DFT results

crystal, symmetry, functional, V/N [A^3/atom], expt.
LiCu2P2, I4/mmm, DFT-PBE, 14.7, volume 14.43 Å³/atom (diffraction)